Calculated properties

Compound & Space group & Case & Method & Remark & Result & experiment \\
\hline
ZrSe$_{5}$ & Cmcm & uniaxially strained by -2.4% along [001] & r2SCAN+D3(BJ) & doubtful & lowest Γ-point phonon frequency excluding acoustic modes (imaginary reported as negative) -76.24 cm⁻¹ & - \\
zinc aluminate spinel & - & -2.25% strain along [111], no Poisson relaxation & GGA-PBEsol & - & lowest Γ-point phonon frequency excluding acoustic modes (imaginary reported as negative) 190.8 cm⁻¹; average ε$_{∞}$ 3.458; n$_{avg}$ (long-wavelength limit, mean over directions) 1.860; signed birefringence (n$_{ε}$ − n$_{ω}$) -0.013 & unstrained ZnAl2O4 (Fd-3m): refractive index = 1.805 (at 589 nm) \\
Sr$_{2}$NbO$_{4}$ & I4/mmm & at the lattice parameters of Ba$_{2}$NbO$_{4}$ & MACE-MPA-0 (machine-learned potential) & - & lowest Γ-point phonon frequency excluding acoustic modes (imaginary reported as negative) -57.06 cm⁻¹ & - \\
SrAg$_{2}$Te$_{2}$ & P$\bar{3}$m1 & - & r2SCAN meta-GGA & - & lowest Γ-point phonon frequency excluding acoustic modes (imaginary reported as negative) 32.68 cm⁻¹; average ε$_{∞}$ 7.729; n$_{avg}$ (long-wavelength limit, mean over directions) 2.780 & - \\
LiMoOsAl & F$\bar{4}$3m & ε$_{biax}$ = -2.4% in the (001) plane & PET-OMat-S (machine-learned potential) & - & lowest Γ-point phonon frequency excluding acoustic modes (imaginary reported as negative) 186.1 cm⁻¹ & - \\
TaRhPt & P6$_{3}$/mmc & at the lattice parameters of TaRhCo & GGA-PBEsol & - & lowest Γ-point phonon frequency excluding acoustic modes (imaginary reported as negative) 80.89 cm⁻¹ & - \\
molybdenum diphosphide & C2/m & ε$_{biax}$ = +1.5% in the (001) plane & PET-OMat-S (machine-learned potential) & - & lowest Γ-point phonon frequency excluding acoustic modes (imaginary reported as negative) 166.2 cm⁻¹ & - \\
Zr$_{2}$Ti$_{2}$GeSi & P4mm & (001) plane strained biaxially by +2%, remaining dimensions unchanged & r2SCAN meta-GGA & - & lowest Γ-point phonon frequency excluding acoustic modes (imaginary reported as negative) 125.2 cm⁻¹ & - \\